LuCsSe2 (P63/mmc, #194) by HSE06 hybrid DFT => calculated Eg^dir 3.36 eV
Rb5Te3 (I4/m) by HSE06 hybrid DFT => calculated Eg^dir 1.16 eV
Li3B13N14 (P21) by r2SCANh => calculated Eg^dir 2.96 eV, volumetric mass density 2.06 g/cm3, formation energy ΔEcp relative to the most competing phases 40 meV/atom
marcasite-type FeP2 (Pnnm, #58) by HSE06 hybrid DFT => calculated Eg^dir 2.05 eV
Ag2Se (Cmcm, #63) by HSE06 hybrid DFT => calculated Eg^dir 1.41 eV; vs experiment: Ag2Se (orthorhombic, P212121): band gap = 0.15 eV
Cd2Ba5Li4S9 (R3m, #160) by DFT (PBEsol) => calculated Eg^dir 1.59 eV
MoTl2O4 (R3, #146) by r2SCANh => calculated Eg^dir 4.89 eV, volumetric mass density 5.28 g/cm3, formation energy ΔEcp relative to the most competing phases 55 meV/atom
V2O3 (Cmc21, #36) by r2SCAN+U => calculated Eg^dir 0.77 eV; vs experiment: V2O3 (C2/c): band gap = 0.6 eV (at an unstated temperature)
HgMgK2Cl6 (Fm-3m, #225) by HSE06 hybrid DFT => calculated Eg^dir 3.18 eV
C4H2S4 (P1, #1) by HSE06 hybrid DFT => calculated Eg^dir 1.42 eV
Rb2AuF4 (C2/c) by r2SCAN meta-GGA => calculated Eg^dir 2.38 eV
AgNaO2 (C2/m, #12) by HSE06 hybrid DFT => calculated Eg^dir 2.66 eV
ScPrO3 (Cmcm, #63) by HSE06 hybrid DFT (remark: 4f levels left out) => calculated Eg^dir 3.79 eV; vs experiment: ScPrO3 (Pnma): band gap = 4.74 eV
Li3AlF6 (C2/m) by HSE06 hybrid DFT => calculated Eg^dir 10.63 eV
Gd2RbF7 (Cmcm, #63) by DFT (PBE) => calculated Eg^dir 4.43 eV
La2CN3Cl (Cmmm, #65) by DFT (PBE) => calculated Eg^dir 2.42 eV